compound; symmetry; system; method; remark; result; experimental value
KSb4F13; I-4, tetragonal; neutral Sb-site vacancy, 36-atom host supercell; PBEsol; -; "computed widest gap near the Fermi level 2.052 eV; computed gap between filled and empty levels 0.549 eV"; -
Cd2HgS3; Cc, monoclinic; -; PBEsol; -; "computed widest gap near the Fermi level 0.461 eV; computed gap between filled and empty levels 0.461 eV"; -
Rb2AsP2; Fmmm, orthorhombic; neutral As-site vacancy, 30-atom host supercell; HSE06; -; "computed widest gap near the Fermi level 0.542 eV; computed gap between filled and empty levels 0.542 eV; net spin moment of the cell 1 μB; largest spin moment on one atom 0.142 μB"; -
calcium titanate; Imma, orthorhombic; neutral O-site vacancy (4-fold site), 40-atom host supercell; SCAN+rVV10; doubtful: the moment doesn't fit the electron count, so bands are partly filled on this k-mesh; "computed widest gap near the Fermi level 2.067 eV; computed gap between filled and empty levels 0.000 eV"; undoped CaTiO3 (Pnma): band gap 3.5 eV (powder)
Ca2MnSbO6; C2/m; neutral H interstitial, 40-atom cell; PBEsol; not the ground state; "computed widest gap near the Fermi level 0.523 eV; computed gap between filled and empty levels 0.000 eV"; -
Rb2Sb2Al2O7; P-3m1, trigonal; -; HSE06; -; "computed widest gap near the Fermi level 4.664 eV; computed gap between filled and empty levels 4.664 eV"; -
monoclinic gallium(III) selenide; -; Co-for-Ga substitution (site 2 of 2), substitution level 1/12; LDA; doubtful: the moment doesn't fit the electron count, so bands are partly filled on this k-mesh; "computed widest gap near the Fermi level 0.289 eV; computed gap between filled and empty levels 0.000 eV"; undoped Ga2Se3 (β, Cc): band gap 1.98 eV (300 K, electrical)
In5GaP4As2; P-4m2, tetragonal; neutral As-site vacancy, 24-atom host supercell; LDA; -; "computed widest gap near the Fermi level 0.275 eV; computed gap between filled and empty levels 0.000 eV"; -
wurtzite ZnO; P63mc; Se substituting for Zn, 1 in 18; DD-r2SCANH; -; "computed widest gap near the Fermi level 2.628 eV; computed gap between filled and empty levels 2.628 eV"; undoped ZnO (wurtzite, P63mc): band gap 3.2 eV
HfTaS3Se; -; sheet; r2SCAN; -; "computed widest gap near the Fermi level 0.342 eV; computed gap between filled and empty levels 0.000 eV"; -
CaB2N4H16; C2/m, monoclinic; -; r2SCAN+D3(BJ); -; "computed widest gap near the Fermi level 6.273 eV; computed gap between filled and empty levels 6.273 eV"; -
Zr6N7Br; P1; close pair; PBEsol; -; "computed widest gap near the Fermi level 0.562 eV; computed gap between filled and empty levels 0.000 eV"; -
Ba4NiO6; R-3c, rhombohedral; -; r2SCAN; -; "computed widest gap near the Fermi level 1.262 eV; computed gap between filled and empty levels 1.262 eV"; -
YTiSi2O7; C2, monoclinic; neutral Si-site vacancy, 33-atom host supercell; GW (G₀W₀@r2SCAN); -; "computed widest gap near the Fermi level 3.565 eV; computed gap between filled and empty levels 2.361 eV"; -
tribarium silicate; I4/mcm, tetragonal; -; HSE06; -; "computed widest gap near the Fermi level 5.018 eV; computed gap between filled and empty levels 5.018 eV"; -
CdI2-type nickel dioxide; -; Cd-for-Ni substitution, 16.7% Cd substitution; r2SCAN+rVV10; -; "computed widest gap near the Fermi level 0.441 eV; computed gap between filled and empty levels 0.441 eV"; -
Hf2TiGeO8; P2/m, monoclinic; neutral O-site vacancy (next to 2 Ge and 1 Hf), 24-atom host supercell; r2SCAN; -; "computed widest gap near the Fermi level 1.279 eV; computed gap between filled and empty levels 0.607 eV"; -
RbScSe2O6; P63mc; S substituting for O (4-fold site), 1 in 24; DD-r2SCANH; -; "computed widest gap near the Fermi level 6.190 eV; computed gap between filled and empty levels 6.190 eV"; undoped RbScSe2O6 (P63mc): optical gap 4.9 eV (298 K, UV-vis diffuse reflectance)
BaPtS6; P-1, triclinic; neutral S-site vacancy (next to 1 Pt and 1 S), 24-atom host supercell; HSE06; -; "computed widest gap near the Fermi level 1.863 eV; computed gap between filled and empty levels 1.863 eV"; -
Si4Ge3Sn; Cmm2; -; HSE06; -; "computed widest gap near the Fermi level 0.618 eV; computed gap between filled and empty levels 0.618 eV"; -
CuAlSnSe4; Imma, orthorhombic; -; HSE06; -; "computed widest gap near the Fermi level 0.730 eV; computed gap between filled and empty levels 0.730 eV"; CuAlSnSe4 (tetragonal): band gap 1.9 eV
ordered HfSnS3.5Se0.5; P3m1, trigonal; neutral Sn-site vacancy (next to 3 S and 3 Se), 36-atom host supercell; HSE06+D3(BJ); -; "computed widest gap near the Fermi level 1.208 eV; computed gap between filled and empty levels 1.208 eV"; -
In3PAsSb; P-4m2, tetragonal; neutral P on the As site, 24-atom host supercell; r2SCAN0; -; "computed widest gap near the Fermi level 1.064 eV; computed gap between filled and empty levels 1.064 eV"; -
Cd6ZnS2Se5; R3m, rhombohedral; -; HSE06; -; "computed widest gap near the Fermi level 1.600 eV; computed gap between filled and empty levels 1.600 eV"; -
MgGa2GeN4; I-42m, tetragonal; -; r2SCAN+rVV10; -; "computed widest gap near the Fermi level 2.627 eV; computed gap between filled and empty levels 2.627 eV"; -
6H-silicon carbide; -; Mn-for-Si substitution (site 3 of 3), substitution level 1/24; HSE06; -; "computed widest gap near the Fermi level 0.469 eV; net spin moment of the cell 3 μB; largest spin moment on one atom 2.998 μB"; undoped SiC (6H, P63mc): band gap 3.0 eV (indirect)
ordered In0.5Ga0.5N; Cc, monoclinic; Al-for-In substitution (site 1 of 2), substitution level 1/12; LDA; -; "computed widest gap near the Fermi level 0.667 eV; computed gap between filled and empty levels 0.667 eV"; In0.5Ga0.5N (alloy, wurtzite, P63mc): band gap 1.75 eV (film, 295 K, optical absorption)
strontium scandate; Cmcm, orthorhombic; -; LDA (VWN); -; "computed widest gap near the Fermi level 2.692 eV; computed gap between filled and empty levels 2.692 eV"; -
Mg3S2Se; Immm, orthorhombic; P-for-S substitution, substitution level 1/18; HSE06; doubtful; computed widest gap near the Fermi level 1.878 eV; -
HfSnPt2Se8; P2/m, monoclinic; -; HSE06; -; "computed widest gap near the Fermi level 0.820 eV; computed gap between filled and empty levels 0.820 eV"; -
Ga4Al3Sb7; R3, rhombohedral; neutral Cu at an interstitial site, 28-atom host supercell; r2SCAN+rVV10; -; "computed widest gap near the Fermi level 0.741 eV; computed gap between filled and empty levels 0.000 eV"; -
tetragonal perovskite SnTiO3; P4mm, tetragonal; Al-for-Sn substitution, 10% Al substitution; HSE06; -; "computed widest gap near the Fermi level 2.115 eV; computed gap between filled and empty levels 0.000 eV; net spin moment of the cell 1 μB; largest spin moment on one atom 0.164 μB"; undoped SnTiO3 (R-3): band gap 1.82 eV (powder, diffuse reflectance)